[PBE] PbSi3Ge4 in Amm2, +6.75% shear strain between [001] and [010]: shear stress τ = 2.898 GPa
[HSE06] WMo2S6, two-dimensional crystal, +1.2% biaxial strain in its plane: calculated bandgap energy = 1.85 eV
[BLYP] Pb3Ti2SnO9 in Cm, #8, -2% uniaxial strain along [001]: volume = 15.4 Å³ per atom
[PBEsol] MoReSn2Te8 in P3m1, #156 (remark: doubtful): highest spin moment of any atom = 0.000 μ_B
[LDA] InBN2 in R32, #155 (remark: doubtful): D(E) averaged from about 0.4 eV below to about 0.4 eV above EF = 0.122 states/eV per atom
[HSE06] TiSnS4 in P-3m1, #164, -1.6% biaxial strain in the (0001) plane: calculated bandgap energy = 0.94 eV
[PBE] Co2NiSi6 in I4/mmm, #139: a = 3.797 Å, c-axis lattice parameter = 16.13 Å, density = 4.926 g cm⁻³, mean distance to the closest neighbouring atom = 2.313 Å
[PBE] Sc2TaNbN4 in P3m1, #156: D(E) averaged from about 0.4 eV below to about 0.4 eV above EF = 0.123 states/eV per atom
[PBE+U] NaLiFeF4 in Imma, #74: formation energy = -2.86 eV/atom
[PBE] PtNiGeSi in Pm: a = 5.474 Å, unit-cell edge length b = 3.555 Å, c-axis lattice parameter = 5.998 Å, density = 10.09 g cm⁻³, mean distance to the closest neighbouring atom = 2.384 Å, ∠(a, c) of the conventional cell = 90.24 °
[MACE-MPA-0 (machine-learned potential)] WMoPdSi3 in Amm2: lowest zone-center optical phonon frequency (negative if imaginary) = 70.36 1/cm
[HSE06@PBE] TaIrO4 in P2_1/c, #14: calculated bandgap energy = 1.71 eV
[PBE] AgI in F-43m (remark: without LO-TO splitting): top zone-centre optical mode = 90 1/cm [expt.: AgI (P63mc): highest zone-centre phonon 112 cm⁻¹ (nanostructure, Raman scattering)]
[PBE] GaAlN2 in R3m, +2% biaxial strain in the (0001) plane: perpendicular strain ε⊥ along the (0001) normal = -0.732 %
[MACE-MPA-0 (machine-learned potential)] In3AuSn in Cm, -3% uniaxial strain along [010], other dimensions held (remark: doubtful: it relaxed to a cell whose proportions differ from the given one's by over 8%): total energy per atom referenced to zero strain = 3.342 meV atom⁻¹, axial stress under uniaxial loading (tensile positive) = -1.453 GPa
[LDA] In3P2As in P3m1, #156, -1.5% biaxial strain in the (0001) plane (remark: without LO-TO splitting): top zone-centre optical mode = 334 1/cm